According to r²SCAN, hexagonal Ti3IrBe3Si2 [P-62m] has a formation energy from the elements of -0.64 eV atom⁻¹.
According to r²SCAN, orthorhombic VNiB3 [Cmcm] (remark: the magnetic order is undecided) has a maximum local magnetic moment of 0.17 μ_B, a saturation magnetization of 0.00 T, an unsigned degree of spin polarisation at E_F of 0.0 % and a magnetic energy difference ΔE = E_other − E_FM (lowest-energy other order) of -1 meV per magnetic atom.
According to r²SCAN+U, monoclinic Li2CrF5 [C2/m] has a mass density of 2.98 g/cc and an E_hull (compound itself excluded from the hull) of 29 meV/atom.
At the r²SCAN with spin-orbit coupling, by independent particles and with the shift to HSE06's gap level, Mg2WTe2Cl4 [P3m1] (gap: HSE06, wavelength: 589, thickness: 500) (remark: rough) shows an α_SOC(589 nm) of 11.46 per μm.
According to r²SCAN, monoclinic Rb2Au2Cd [C2/c] has a net spin moment of 0.00 μ_B/atom.
According to HSE06, monoclinic YCd4O(BO3)3 [Cm] has a calculated min. direct gap of 3.90 eV.
According to r²SCAN, of the electrons alone, trigonal lithium hexafluorozirconate has a birefringence magnitude of 0.008 and a refractive index (RI) of 1.510.
At the r²SCAN+rVV10 level, shandite-type Ni3Sn2S2 shows a net spin moment of 0.00 μ_B/atom.
According to r²SCAN+rVV10, trigonal Pd3H2 [P-3m1] has a calculated band-gap energy of 0.00 eV.
According to r²SCAN, elpasolite Rb2KGaF6 [Fm-3m] has a V/N of 17.0 Å³/atom.
According to HSE06, tetragonal K2TeI2Br4 [I4/m] has a calculated min. direct gap of 2.70 eV.
At the r²SCAN level, trigonal PtAuSn2 [P-3m1] shows an electron-phonon resistivity at 300 K along the direction of highest conductivity of 16.84 μΩ·cm, a resistivity anisotropy ρ_max/ρ_min of 1.77, a r2SCAN electron-phonon resistivity at 77 K in the Ziman approximation of 4.41 μΩ·cm, a r2SCAN relative temperature coefficient of the electron-phonon resistivity, d(ln ρ)/dT, at 300 K of 0.34 % per K, an electron transport lifetime τ_tr at 300 K (Drude model, r2SCAN) of 6.0 fs and a ħω_p (r²SCAN) of 6.44 eV.
According to PBEsol, monoclinic sodium metaborate [P21/c] has a V/N of 11.2 Å³/atom. In experiments on NaBO2 (R-3c), the volume is 11.08 Å³/atom (diffraction).
According to r²SCAN, RbNbB2O6 [Pmn21] has a V/N of 14.1 Å³/atom. In the lab, RbNbB2O6 (Pc) shows a volume of 13.71 Å³/atom (diffraction).
At the PBEsol level, tetragonal Sc2Rh4IrP2 [P4/mmm] (wavelength: 450, thickness: 10) shows a smallest principal value of ħω_p of 3.58 eV, a reflectivity at 450 nm of 56 %, a negative of the ratio of the real to the imaginary part of the permittivity at 450 nm of 0.26, a lightness in CIE L*a*b* colour space of 81, an a* (CIE 1976 L*a*b*) of 2 and a CIE 1976 colour parameter b* of 2.
At the r²SCAN level, hexagonal CsSnO(BO3) [P-62m] shows a mass density of 5.42 g/cc, an E_hull (compound itself excluded from the hull) of 126 meV/atom and a cohesive energy of 5.13 eV atom⁻¹.
At the r²SCAN level, rhombohedral Li3Cu2S3 [R-3m] shows an energy width ΔE of the transparent range above the lowest plasmon resonance of 2.30 eV, a width of the photon-energy interval showing hyperbolic behaviour of 0.71 eV, a metric chroma (C*) of 11, a lightness in CIE L*a*b* colour space of 31, an a* (CIE 1976 L*a*b*) of -3 and a CIE 1976 colour parameter b* of -11.
At the r²SCAN+rVV10 level, monoclinic KWOF5 [Cm] shows a mass density of 4.73 g/cc, an E_hull (compound itself excluded from the hull) of -6 meV/atom and a cohesive energy of 5.04 eV atom⁻¹.
At the PBEsol level, orthorhombic MgIrAl2 [Cmcm] shows a net spin moment of 0.00 μ_B/atom.
At the DD-r²SCANH with spin-orbit coupling level, KInI2 [R-3m] shows a DD-r²SCANH E_g(min. direct) − E_g(fundamental) of 0.00 eV.
At the r²SCAN level, orthorhombic Ba2Y3Si2O8F5 [Pba2] shows a net spin moment of 0.00 μ_B/atom.
At the r²SCAN level, Ta4ReP5 [I4/m] shows a calculated band-gap energy of 0.00 eV.
According to PET-OMat, tetragonal Rb2KVF6 [I4/m] has a (∂P/∂T)_V at 300 K (MLIP) of 2.51 MPa/K.
According to r²SCAN+D4, averaged at 300 K, monoclinic HgPtO2 [C2/m] has a direction-averaged hole mass of 1.85 m_e.